Simulation summary

- CaMnSi2O6 [C2/c]: r2SCAN+U bulk modulus 107 GPa [measured: bulk modulus 97.3 GPa (single crystal, high-pressure single-crystal X-ray diffraction)]
- CuAl5 [Cmcm]: r2SCAN+rVV10 energy of formation -0.02 eV per atom
- Ba4Sn [P4/nbm]: r²SCAN density 3.91 g/cm³, cohesive energy 2.64 eV/atom, states at Fermi level 0.57 per eV per atom
- FeSbO4 [I41md], temperature: 300: r2SCAN+U (remark: without scattering by spins) lattice thermal conductivity in its best direction at 300 K by the Boltzmann equation in r2SCAN+U 24.18 W/(m K), mean lattice thermal conductivity with one isotope of each element at 300 K by the Boltzmann equation in r2SCAN+U 22.47 W/(m K), lattice thermal conductivity along a at 300 K by the Boltzmann equation in r2SCAN+U 21.44 W/(m K), lattice thermal conductivity along b at 300 K by the Boltzmann equation in r2SCAN+U 21.44 W/(m K), lattice thermal conductivity along c at 300 K by the Boltzmann equation in r2SCAN+U 24.18 W/(m K)
- 3R-TaS2: vdW-DF3-opt2 density 7.07 g/cm³, energy above competing phases -3 meV/atom, states at Fermi level 0.79 per eV per atom [measured: TaS2 (phase not stated): density 6.86 g/cm³]
- CsGa3F9 [P6/mmm]: r²SCAN net moment 0.00 μB per atom
- Ca4FeO5 [C2/m]: r2SCAN+U volume 13.0 Å³ per atom
- MgCdGe2P4 [I-4]: r²SCAN density 3.79 g/cm³, energy above competing phases 0 meV/atom, cohesive energy 3.30 eV/atom
- Y2SbTe4 [Cmcm]: optB86b-vdW net moment 0.00 μB per atom
- BaCr5S8 [C2/m]: r²SCAN (remark: the magnetic order is undecided) net moment 0.00 μB per atom
- Fe4RuSi5 [R-3m], spin-orbit: if heavy: r2SCAN with the coupling to phonons Sommerfeld coefficient γ in r2SCAN, with any correction for spin-orbit coupling 1.54 mJ/(mol K²)
- In2B3Se3 [P-1]: r²SCAN volume 36.7 Å³ per atom
- CdS [P4/nmm]: r2SCAN+rVV10 energy of formation -0.60 eV per atom [measured: CdS (α, wurtzite, P63mc): formation enthalpy -34.5 kcal/mol, or -0.748 eV/atom (298 K)]
- (001) CsLi3Mg3Bi2Se2 surface [I-4m2]: r2SCAN+rVV10 (remark: may be polar) surface energy 0.66 J/m²
- (10-11) K2NaMoO3F3 surface [R3]: r2SCAN+rVV10 surface energy 0.59 J/m²
- In4S3 [C2/m], temperature: 300: Boltzmann equation in r2SCAN mean width of the phonons, as a share of their frequency, at 300 K by the Boltzmann equation in r2SCAN 8.60 %
- La2Si2As2P3H [P2_1]: PBEsol density 4.69 g/cm³, energy above competing phases 7 meV/atom
- PtSnS4 [P-3m1]: r2SCAN+rVV10 density 5.84 g/cm³, energy above competing phases 33 meV/atom, cohesive energy 4.12 eV/atom
- CdZnP4 [P41], (111) surface: r²SCAN (remark: may be polar) surface energy 0.74 J/m²
- HgBeSe2 [I-42d]: HSE06 computed band gap 1.90 eV
- BiTaOF6 [Aem2]: r2SCANh computed least direct gap 4.96 eV, computed band gap with spin-orbit coupling 4.45 eV, density 6.19 g/cm³, energy above competing phases 67 meV/atom
- ZnNi3O4 [Pm-3m], temperature: 300: Boltzmann equation in r2SCAN+U (remark: without scattering by spins) mean lattice thermal conductivity in r2SCAN+U at 300 K 28.7 W/(m K), lattice thermal conductivity in its worst direction at 300 K by the Boltzmann equation in r2SCAN+U 28.66 W/(m K), ratio of the best direction's lattice thermal conductivity to the worst's at 300 K by the Boltzmann equation in r2SCAN+U 1.00
- Li5Ag2CuMg4Ge4Te16 [P1]: HSE06 computed band gap 1.56 eV
- CoGaO3 [C2/m], temperature: 300: Boltzmann equation in PET-MAD, on a structure that the potential relaxed and DFT didn't mean lattice thermal conductivity at 300 K by the Boltzmann equation in a learned potential 41.84 W/(m K), lattice thermal conductivity in its best direction at 300 K by the Boltzmann equation in a learned potential 65.76 W/(m K), lattice thermal conductivity in its worst direction at 300 K by the Boltzmann equation in a learned potential 25.02 W/(m K), ratio of the best direction's lattice thermal conductivity to the worst's at 300 K by the Boltzmann equation in a learned potential 2.63, mean lattice thermal conductivity with one isotope of each element at 300 K by the Boltzmann equation in a learned potential 42.61 W/(m K), mean width of the phonons, as a share of their frequency, at 300 K by the Boltzmann equation in a learned potential 0.55 %